Simulation summary

r²SCAN gives NbO-type molybdenum mononitride a bulk modulus of 334 GPa. Experimentally, MoN (hexagonal delta, P63mc) has a bulk modulus of 335 GPa (powder, synchrotron XRD in diamond-anvil cell).
r²SCAN+U predicts that Pt2CrO6 in Pmn21 has a bulk modulus of 174 GPa.
r²SCAN gives Ti$_6$PdSb$_2$ in P$\bar{6}$2m, hexagonal a bulk modulus of 130 GPa.
r²SCAN gives quaternary Heusler CrFeCoAl a bulk modulus of 137 GPa. Measurements on CrFeCoAl (alloy, disordered bcc, ferromagnetic, Im-3m) find a bulk modulus of 179.1 GPa (300 K, synchrotron XRD in diamond anvil cell).
r²SCAN+rVV10 gives YAgZnAs$_2$ in P3m1, trigonal a bulk modulus of 83 GPa.
r²SCAN gives Yb$_2$InSi$_2$ in P4/mbm, tetragonal a bulk modulus of 66 GPa.
r²SCAN gives Ba$_2$GeSe$_4$ in P2$_1$/m, monoclinic a bulk modulus of 28 GPa.
r²SCAN gives VWC in P3m1, trigonal a bulk modulus of 286 GPa.
r²SCAN predicts that LaPtGa in P$\bar{6}$2m, hexagonal has a bulk modulus of 97 GPa.
r²SCAN+rVV10 predicts that rock-salt thallium monochloride has a bulk modulus of 25 GPa. Experimentally, TlCl (cubic, Pm-3m) has a bulk modulus of 23.6 GPa (single crystal, 293 K, from single-crystal elastic constants).
r²SCAN+rVV10 gives UO$_2$Cl in Cmmm, orthorhombic a bulk modulus of 75 GPa.
r²SCAN+rVV10 predicts that BaLaTl2 in Fm-3m has a bulk modulus of 40 GPa.